Simulation summary

When AuHf2W (space group P4/mmm) is calculated with DFT-r2SCAN, the mass density is 16.30 g/cm³, the mean NN distance is 2.878 Å, the unit cell dimension a is 3.376 Å, the lattice parameter c is 6.595 Å and the mean bond length between the W site and its 8 nearest neighbours is 2.855 Å.
We ran r2SCAN-L on Ge2MoNb (space group Imm2) and found that its density of states N(E) averaged over approximately EF ± 0.2 eV is 0.700 states/eV per atom and its mean carrier speed at the Fermi energy is 2.805 10⁵ m/s.
We ran r2SCAN-L on Mo2N4TaW (space group P-3m1) and found that its E_f is -0.56 eV per atom.
When AuNbScTi (space group P4mm) is calculated with DFT-HSE06, the calculated Eg is 0.00 eV.
When Al3GeLa2 (space group P-6m2) is calculated with DFT-r2SCAN, the mass density is 4.839 g/cm³, the mean NN distance is 2.805 Å, the unit cell dimension a is 4.369 Å, the lattice parameter c is 8.952 Å and the mean bond length between the La site and its 12 nearest neighbours is 3.372 Å.
When Ba4MgSn (space group P4/mmm) is calculated with DFT-HSE06, the lowest zone-center optical phonon frequency (negative if imaginary) is 24.69 cm^-1.
When As2Mo (space group C2/m) (+1.5% uniaxial strain parallel to [001]) is calculated with r2SCAN+D3(BJ), the density of states N(E) averaged over approximately EF ± 0.2 eV is 0.281 states/eV per atom, the E_strained − E_unstrained is 2.592 meV atom⁻¹ and the tension-positive uniaxial stress is 3.485 GPa.
When CsLi2RbSe2 (space group P4mm) is calculated with DFT-r2SCAN, the static εr is 8.4.
We ran AM05 on Bi3In4Sb (space group P-43m) and found that its average volume per atom is 38.0 Å³/atom.
Experiment gives unstrained As2Te3 (C2/m) a band gap of 1.0 eV (298 K). We ran SCAN+rVV10 on alpha-As2Te3 (space group C2/m) (-4.5% uniaxial strain along [001], other dimensions held) and found that its calculated min. direct gap is 0.538 eV.
We ran optB88-vdW on PtV (space group P4/mmm) (-1% uniaxial strain parallel to [001]) and found that its density of states N(E) averaged over approximately EF ± 0.2 eV is 0.745 states/eV per atom, its mean carrier speed at the Fermi energy is 4.316 10⁵ m/s, its E_strained − E_unstrained is 1.640 meV atom⁻¹ and its tension-positive uniaxial stress is -3.370 GPa.
When CaZnSSe (space group Pmm2) is calculated with DFT-PBEsol, the E_f is -1.20 eV per atom.
We ran DFT-HSE06 on CdF6Tl2Zn (space group P4/mmm) (+1.2% (001) biaxial strain) and found that its calculated min. direct gap is 5.121 eV, its E_strained − E_unstrained is 1.481 meV atom⁻¹ and its average in-plane stress (tensile positive) is 1.411 GPa.
We ran HSE06+D3(BJ) on Cl2OS (space group P21/m) (under 4 GPa) and found that its lowest zone-center optical phonon frequency (negative if imaginary) is 65.30 cm^-1.
We ran PBEsol+DMFT on Cr2MoRu (space group R-3m) (on the lattice of Cr2MoFe) and found that its largest persistent d-electron local moment in the paramagnet is 0.426 μ_B, its largest instantaneous d-electron local moment is 1.988 μ_B and its quasiparticle mass enhancement 1/Z is 1.329.
When CCa2CdIr (space group P4/mmm) (with the lattice vectors of Ca2IrAgC) is calculated with DFT-HSE06, the density of states N(E) averaged over approximately EF ± 0.2 eV is 0.314 states/eV per atom.
When CaGa3Al4 (space group P4/mmm) is calculated with DFT-HSE06 (remark: without LO-TO splitting), the maximum zone-center phonon frequency (no LO-TO splitting) is 323 cm^-1.
When C2CuN3 (space group Cmcm) is calculated with HSE06+D3, the longest Cu–X distance (X = first-shell neighbor) is 1.809 Å.
When NiGe (space group P213) is calculated with r2SCAN+SOC, the calculated Eg is 0.00 eV.
We ran HSE06+BSE on LiNbO3-type O3TiZn (space group R3c) and found that its ground-state direct-exciton binding energy is 0.616 eV, its optical gap (lowest bright exciton) is 4.129 eV and its refractive index at λ = 589 nm from the Bethe–Salpeter equation is 2.360.
When ilmenite-type GeO3Zn (-1.5% (11-20) biaxial strain) is calculated with DFT-HSE06, the calculated Eg is 4.54 eV.
As measured, unstrained AgF6Ti (P-1) has a volume of 14.10 Å³/atom (diffraction). When AgF6Ti (space group P-1) (+0.5% (001) biaxial strain) is calculated with DFT-HSE06, the average volume per atom is 15.8 Å³/atom.
When Au2LiNaPb2Te4 (space group P2) is calculated with PET-OMat-S (machine-learned potential), the lowest zone-center optical phonon frequency (negative if imaginary) is 24.73 cm^-1.
When AlBN2 (space group P3m1) (-0.5% (0001) biaxial strain) is calculated with DFT-HSE06, the calculated Eg is 5.58 eV.